NiRhBi6 intermetallic in C2/m
functional: r²SCAN+rVV10
E_f: -0.1 eV/atom

Fe3Ni2Pd3 intermetallic in Pmmm
functional: r²SCAN
E_f: -0.1 eV/atom

Y2Zn3Al intermetallic in Imm2
functional: r²SCAN
E_f: -0.4 eV/atom

MnRh6Ga5 intermetallic in Cmmm
functional: r²SCAN
E_f: -0.7 eV/atom

Pd14PtCu in Amm2
functional: r²SCAN
E_f: 0.0 eV/atom

scandium silver sulfide Sc2AgS in Cmcm
functional: r²SCAN
E_f: -1.1 eV/atom

potassium silver gold chloride K3AgAu2Cl9 in P-3m1
functional: r²SCAN+rVV10
E_f: -1.2 eV/atom

barium calcium tantalum oxide Ba2CaTaO6 in C2/m
functional: r²SCAN
E_f: -3.1 eV/atom

strontium calcium antimonide SrCaSb4 in Pm
functional: r²SCAN+rVV10
E_f: -0.8 eV/atom

Cs8Sb2S in Immm
functional: r²SCAN+rVV10
E_f: -0.7 eV/atom

Sr2CaMoO6 in C2/m
functional: r²SCAN
E_f: -2.9 eV/atom

EuLiBO3 in C2/m
functional: r²SCAN
E_f: -2.8 eV/atom

Sc8Zn intermetallic in I4/mmm
functional: r²SCAN
E_f: 0.0 eV/atom

lithium radium phosphide Li4RaP2 in R-3m
functional: r²SCAN
E_f: -0.9 eV/atom

Am4Se7S in P1
functional: r²SCAN
E_f: -1.6 eV/atom

Pd5Au6Bi intermetallic in Immm
functional: r²SCAN
E_f: -0.1 eV/atom

MoPt5 intermetallic in Cmmm
functional: r²SCAN
E_f: -0.2 eV/atom

Rb2LiPuBr6 in P21/c
functional: r²SCAN+U
E_f: -2.0 eV/atom

Mg2HfPd3 intermetallic in Cmmm
functional: r²SCAN
E_f: -0.7 eV/atom

BiEu2BaNa3Sb2 in Amm2
functional: r²SCAN+rVV10
E_f: -1.0 eV/atom

Fe3Zn13 in Amm2
functional: r²SCAN
E_f: 0.0 eV/atom

Li3Pa2TiSe6 in C2/m
functional: r²SCAN
E_f: -1.5 eV/atom

neptunium plutonium oxide Np6PuO12 in P-1
functional: r²SCAN+U
E_f: -3.5 eV/atom

DyI3O9 in P21/c
functional: r²SCAN
E_f: -1.1 eV/atom
measured: DyI3O9 (phase not stated): formation enthalpy = -329 kcal/mol (298 K)

CsCl-type CoTi
functional: r²SCAN
E_f: -0.4 eV/atom
measured: formation enthalpy = -82.6 kJ/mol (298 K, direct synthesis calorimetry)

C16H11Cl2NO4 in P-1
functional: r²SCAN+rVV10
E_f: -0.2 eV/atom

Rb8I3BrCl4 in R-3m
functional: r²SCAN+rVV10
E_f: -2.0 eV/atom

TiVMoCo intermetallic in P4mm
functional: r²SCAN
E_f: -0.2 eV/atom

IrAl5 intermetallic in I4/mcm
functional: r²SCAN
E_f: -0.5 eV/atom

PrPd2Ge in Pnma
functional: r²SCAN
E_f: -0.9 eV/atom

CoNaAsO4 in R-3
functional: r²SCAN+U
E_f: -1.6 eV/atom

Hg2OI in C2/c
functional: r²SCAN+rVV10
E_f: -0.4 eV/atom